Calculations on ordered Cd0.5Hg0.5Se in No. 156 with PBE yield a cell parameter a of 4.411 Å, a unit-cell edge length c of 7.200 Å, a volumetric mass density of 6.445 g/cm3, a ⟨dNN⟩ of 2.697 Å and a shortest interatomic distance d_min of 2.691 Å.

Calculations on Ga substituting for Al (Ga_Al) (10-fold site) in CaCoAuAl9 in No. 187 (1 of 18 replaced) with PBEsol yield an energy of substitution of 0.10 eV.

With r2SCAN, we obtain for ordered Ge0.0625Si0.9375 in No. 8 a cell parameter a of 17.63 Å, a lattice parameter b of 3.860 Å and a unit-cell edge length c of 12.72 Å.

Calculations on Sn substituting for Al (next to 3 As and 1 P) in Al2PAs in R3m (1 in 16) with LDA yield a calculated largest Eg near the Fermi energy of 0.937 eV and a calculated HOMO-LUMO gap of 0.000 eV.

Calculations on AlInO3 in R3c with PBEsol yield a total (electronic + ionic) dielectric constant of 13.4.

Calculations on neutral In on the S site (In_S) (next to 3 Al) in a sheet of CdInAlS4 (28-atom supercell, elemental reference states) with PBE yield an energy of formation of 4.00 eV.

Calculations on Zr2PbSiO8 in No. 119 with PBEsol yield a volume of 12.4 A^3/atom.

With PBE+D3(BJ), we obtain for Ge substituting for As (site 1 of 3) in In2Al3As5 in Imm2 (10% Ge) a calculated largest Eg near the Fermi energy of 0.317 eV and a calculated HOMO-LUMO gap of 0.000 eV.

With PET-OMAD-S (machine-learned potential), we obtain for As substituting for Ge (As_Ge) (site 3 of 4) in ordered Si0.5Ge0.5 in No. 25 (1 of 12 replaced) an energy of substitution of 0.44 eV.

Calculations on a (110)-oriented C11b Ti2Pd surface (d_slab = 8.8 Å) with LDA yield an electron work function of 3.87 eV.

With PBE+D3, we obtain for a (11-20)-oriented ordered In0.5Ga0.5P0.5As0.5 surface in No. 160 (d_slab = 8.3 Å) (remark: doubtful: it includes the strain energy of another functional's geometry) an E_surf of 0.73 J m⁻².

In experiments on MgSiN2 (Pna21), the smallest direct gap is 6.35 eV (film, optical transmittance). Calculations on a (110)-oriented chalcopyrite magnesium silicon nitride surface (d_slab = 4.9 Å) with PBE+D3(BJ) yield a calculated lowest direct bandgap of 2.207 eV.